Computed values

HfFeTe (space group F-43m), temperature: 300 by Boltzmann equation in r2SCAN => average lattice thermal conductivity at 300 K (r2SCAN) 22.2 W/m·K, 300 K lattice thermal conductivity (LTC) in the lowest-κ direction from r2SCAN Boltzmann transport calculations 22.19 W/m·K, r2SCAN Boltzmann-transport lattice thermal conductivity anisotropy (highest/lowest direction) at 300 K 1.00, r2SCAN BTE mode-averaged phonon linewidth normalized by frequency at 300 K 0.5 %, off-diagonal share of the lattice thermal conductivity at 300 K from r2SCAN Boltzmann transport 0.0 %
MoSrO4 (space group I4_1/amd), temperature: 300 by Boltzmann equation in r2SCAN => average lattice thermal conductivity at 300 K (r2SCAN) 3.49 W/m·K; vs observed: MoSrO4 (scheelite, I41/a): thermal conductivity = 0.04 W/(cm K) (single crystal, along a)
wurtz-stannite MgCu2SiSe4 by Boltzmann equation in r2SCAN => average lattice thermal conductivity at 300 K (r2SCAN) 3.5 W/m·K
PaLuO4 (space group I4_1/amd), temperature: 300 by Boltzmann equation in r2SCAN => average lattice thermal conductivity at 300 K (r2SCAN) 9.3 W/m·K
Ag4Al3Si3O12Cl (space group P-43n), temperature: 300 by Boltzmann equation in r2SCAN => average lattice thermal conductivity at 300 K (r2SCAN) 1.63 W/m·K, 300 K lattice thermal conductivity (LTC) in the lowest-κ direction from r2SCAN Boltzmann transport calculations 1.63 W/m·K, r2SCAN Boltzmann-transport lattice thermal conductivity anisotropy (highest/lowest direction) at 300 K 1.00, r2SCAN BTE mode-averaged phonon linewidth normalized by frequency at 300 K 4.1 %, off-diagonal share of the lattice thermal conductivity at 300 K from r2SCAN Boltzmann transport 32 %
CuAu-ordered GaCuS2, temperature: 300 by Boltzmann equation in r2SCAN => average lattice thermal conductivity at 300 K (r2SCAN) 12.5 W/m·K, 300 K lattice thermal conductivity (LTC) in the lowest-κ direction from r2SCAN Boltzmann transport calculations 10.80 W/m·K, r2SCAN Boltzmann-transport lattice thermal conductivity anisotropy (highest/lowest direction) at 300 K 1.24, r2SCAN BTE mode-averaged phonon linewidth normalized by frequency at 300 K 2.1 %, off-diagonal share of the lattice thermal conductivity at 300 K from r2SCAN Boltzmann transport 1 %; vs observed: GaCuS2 (I-42d): thermal conductivity = 9.3 W/(m K) (295 K)
double perovskite Ba2NaIO6, temperature: 300 by Boltzmann equation in r2SCAN => average lattice thermal conductivity at 300 K (r2SCAN) 4.04 W/m·K
PdBeS2 (space group P-4m2) by Boltzmann equation in r2SCAN => average lattice thermal conductivity at 300 K (r2SCAN) 30.6 W/m·K
zircon VScO4 by Boltzmann equation in r2SCAN => average lattice thermal conductivity at 300 K (r2SCAN) 3.92 W/m·K
ThRb2O3 (space group C2/m), temperature: 300 by Boltzmann equation in r2SCAN => average lattice thermal conductivity at 300 K (r2SCAN) 1.44 W/m·K
CdLiSb (space group F-43m), temperature: 300 by Boltzmann equation in r2SCAN => average lattice thermal conductivity at 300 K (r2SCAN) 4.04 W/m·K, 300 K lattice thermal conductivity (LTC) in the lowest-κ direction from r2SCAN Boltzmann transport calculations 4.04 W/m·K, r2SCAN Boltzmann-transport lattice thermal conductivity anisotropy (highest/lowest direction) at 300 K 1.00, r2SCAN BTE mode-averaged phonon linewidth normalized by frequency at 300 K 3.2 %, off-diagonal share of the lattice thermal conductivity at 300 K from r2SCAN Boltzmann transport 2 %; vs observed: thermal conductivity = 3.2 W/(m K) (polycrystal, 303 K, less the electrons' part, laser flash)
SmVO4 (space group I41/amd), temperature: 300 by Boltzmann equation in r2SCAN => average lattice thermal conductivity at 300 K (r2SCAN) 8.9 W/m·K, 300 K lattice thermal conductivity (LTC) in the lowest-κ direction from r2SCAN Boltzmann transport calculations 8.17 W/m·K, r2SCAN Boltzmann-transport lattice thermal conductivity anisotropy (highest/lowest direction) at 300 K 1.27, r2SCAN BTE mode-averaged phonon linewidth normalized by frequency at 300 K 2.0 %, off-diagonal share of the lattice thermal conductivity at 300 K from r2SCAN Boltzmann transport 3 %
double perovskite ScSr2SbO6 (space group P2_1/c), temperature: 300 by Boltzmann equation in r2SCAN => average lattice thermal conductivity at 300 K (r2SCAN) 3.46 W/m·K, 300 K lattice thermal conductivity (LTC) in the lowest-κ direction from r2SCAN Boltzmann transport calculations 3.22 W/m·K, r2SCAN Boltzmann-transport lattice thermal conductivity anisotropy (highest/lowest direction) at 300 K 1.18, mean phonon Γ/ω (r2SCAN, 300 K) 2.5 %, off-diagonal share of the lattice thermal conductivity at 300 K from r2SCAN Boltzmann transport 15 %
ZnLiRbS2 (space group I-4m2) by Boltzmann equation in r2SCAN => average lattice thermal conductivity at 300 K (r2SCAN) 2.86 W/m·K
BeSrF4 (space group P2_1/c), temperature: 300 by Boltzmann equation in r2SCAN => average lattice thermal conductivity at 300 K (r2SCAN) 1.7 W/m·K, 300 K lattice thermal conductivity (LTC) in the lowest-κ direction from r2SCAN Boltzmann transport calculations 1.53 W/m·K, r2SCAN Boltzmann-transport lattice thermal conductivity anisotropy (highest/lowest direction) at 300 K 1.25, r2SCAN BTE mode-averaged phonon linewidth normalized by frequency at 300 K 4.2 %, off-diagonal share of the lattice thermal conductivity at 300 K from r2SCAN Boltzmann transport 25 %
Li2B2Se5 (space group Cmme), temperature: 300 by Boltzmann equation in r2SCAN => average lattice thermal conductivity at 300 K (r2SCAN) 0.87 W/m·K
InBi2NaO6 (space group R3), temperature: 300 by Boltzmann equation in r2SCAN => average lattice thermal conductivity at 300 K (r2SCAN) 1.66 W/m·K, 300 K lattice thermal conductivity (LTC) in the lowest-κ direction from r2SCAN Boltzmann transport calculations 1.45 W/m·K, r2SCAN Boltzmann-transport lattice thermal conductivity anisotropy (highest/lowest direction) at 300 K 1.22, mean phonon Γ/ω (r2SCAN, 300 K) 6.0 %, off-diagonal share of the lattice thermal conductivity at 300 K from r2SCAN Boltzmann transport 31 %
NiCdF6 (space group P312), temperature: 300 by Boltzmann equation in r2SCAN+U => average lattice thermal conductivity at 300 K (r2SCAN) 2.47 W/m·K
Mo2InRbO8 (space group R-3), temperature: 300 by Boltzmann equation in r2SCAN => average lattice thermal conductivity at 300 K (r2SCAN) 1.09 W/m·K
TaNdO4 (space group C2/c), temperature: 300 by Boltzmann equation in r2SCAN => average lattice thermal conductivity at 300 K (r2SCAN) 4.23 W/m·K, 300 K lattice thermal conductivity (LTC) in the lowest-κ direction from r2SCAN Boltzmann transport calculations 3.43 W/m·K, r2SCAN Boltzmann-transport lattice thermal conductivity anisotropy (highest/lowest direction) at 300 K 1.44, mean phonon Γ/ω (r2SCAN, 300 K) 2.7 %, off-diagonal share of the lattice thermal conductivity at 300 K from r2SCAN Boltzmann transport 9 %
ScRbO2 (space group P6_3/mmc), temperature: 300 by Boltzmann equation in r2SCAN => average lattice thermal conductivity at 300 K (r2SCAN) 9 W/m·K, 300 K lattice thermal conductivity (LTC) in the lowest-κ direction from r2SCAN Boltzmann transport calculations 7.15 W/m·K, r2SCAN Boltzmann-transport lattice thermal conductivity anisotropy (highest/lowest direction) at 300 K 1.39, r2SCAN BTE mode-averaged phonon linewidth normalized by frequency at 300 K 2.4 %, off-diagonal share of the lattice thermal conductivity at 300 K from r2SCAN Boltzmann transport 2 %
scheelite-type ReKO4, temperature: 300 by Boltzmann equation in r2SCAN => average lattice thermal conductivity at 300 K (r2SCAN) 0.96 W/m·K
GaBiO3 (space group Pcca) by Boltzmann equation in r2SCAN => average lattice thermal conductivity at 300 K (r2SCAN) 2.87 W/m·K
IrAsTe (space group Pmn21), temperature: 300 by Boltzmann equation in r2SCAN => average lattice thermal conductivity at 300 K (r2SCAN) 27.9 W/m·K
rocksaline WMgN2, temperature: 300 by Boltzmann equation in r2SCAN => average lattice thermal conductivity at 300 K (r2SCAN) 77.9 W/m·K, 300 K lattice thermal conductivity (LTC) in the lowest-κ direction from r2SCAN Boltzmann transport calculations 40.14 W/m·K, r2SCAN Boltzmann-transport lattice thermal conductivity anisotropy (highest/lowest direction) at 300 K 2.41, r2SCAN BTE mode-averaged phonon linewidth normalized by frequency at 300 K 0.4 %, off-diagonal share of the lattice thermal conductivity at 300 K from r2SCAN Boltzmann transport 0.0 %
RaIF (space group P4/nmm), temperature: 300 by Boltzmann equation in r2SCAN => average lattice thermal conductivity at 300 K (r2SCAN) 1.46 W/m·K
LuCo3O6 (space group C2/m), temperature: 300 by Boltzmann equation in r2SCAN => average lattice thermal conductivity at 300 K (r2SCAN) 28.5 W/m·K, 300 K lattice thermal conductivity (LTC) in the lowest-κ direction from r2SCAN Boltzmann transport calculations 12.09 W/m·K, r2SCAN Boltzmann-transport lattice thermal conductivity anisotropy (highest/lowest direction) at 300 K 3.40, r2SCAN BTE mode-averaged phonon linewidth normalized by frequency at 300 K 0.6 %, off-diagonal share of the lattice thermal conductivity at 300 K from r2SCAN Boltzmann transport 1 %
huntite-type LuAl3B4O12, temperature: 300 by Boltzmann equation in r2SCAN => average lattice thermal conductivity at 300 K (r2SCAN) 9.7 W/m·K, 300 K lattice thermal conductivity (LTC) in the lowest-κ direction from r2SCAN Boltzmann transport calculations 9.50 W/m·K, r2SCAN Boltzmann-transport lattice thermal conductivity anisotropy (highest/lowest direction) at 300 K 1.07, r2SCAN BTE mode-averaged phonon linewidth normalized by frequency at 300 K 1.0 %, off-diagonal share of the lattice thermal conductivity at 300 K from r2SCAN Boltzmann transport 6 %
spinel Rh2MgO4, temperature: 300 by Boltzmann equation in r2SCAN => average lattice thermal conductivity at 300 K (r2SCAN) 55.2 W/m·K, 300 K lattice thermal conductivity (LTC) in the lowest-κ direction from r2SCAN Boltzmann transport calculations 55.21 W/m·K, r2SCAN Boltzmann-transport lattice thermal conductivity anisotropy (highest/lowest direction) at 300 K 1.00, r2SCAN BTE mode-averaged phonon linewidth normalized by frequency at 300 K 0.5 %, off-diagonal share of the lattice thermal conductivity at 300 K from r2SCAN Boltzmann transport 1 %
Cu2BeGeS4 (space group I-42m), temperature: 300 by Boltzmann equation in r2SCAN => average lattice thermal conductivity at 300 K (r2SCAN) 9.2 W/m·K, 300 K lattice thermal conductivity (LTC) in the lowest-κ direction from r2SCAN Boltzmann transport calculations 8.64 W/m·K, r2SCAN Boltzmann-transport lattice thermal conductivity anisotropy (highest/lowest direction) at 300 K 1.10, r2SCAN BTE mode-averaged phonon linewidth normalized by frequency at 300 K 2.1 %, off-diagonal share of the lattice thermal conductivity at 300 K from r2SCAN Boltzmann transport 2 %
TiPN3 (space group Cc), temperature: 300 by Boltzmann equation in r2SCAN => average lattice thermal conductivity at 300 K (r2SCAN) 39.5 W/m·K, 300 K lattice thermal conductivity (LTC) in the lowest-κ direction from r2SCAN Boltzmann transport calculations 31.92 W/m·K, r2SCAN Boltzmann-transport lattice thermal conductivity anisotropy (highest/lowest direction) at 300 K 1.65, r2SCAN BTE mode-averaged phonon linewidth normalized by frequency at 300 K 0.7 %, off-diagonal share of the lattice thermal conductivity at 300 K from r2SCAN Boltzmann transport 0.0 %
CsTaWO6 (space group Ima2), temperature: 300 by Boltzmann equation in r2SCAN => average lattice thermal conductivity at 300 K (r2SCAN) 3.17 W/m·K, 300 K lattice thermal conductivity (LTC) in the lowest-κ direction from r2SCAN Boltzmann transport calculations 2.85 W/m·K, r2SCAN Boltzmann-transport lattice thermal conductivity anisotropy (highest/lowest direction) at 300 K 1.18, r2SCAN BTE mode-averaged phonon linewidth normalized by frequency at 300 K 3.0 %, off-diagonal share of the lattice thermal conductivity at 300 K from r2SCAN Boltzmann transport 17 %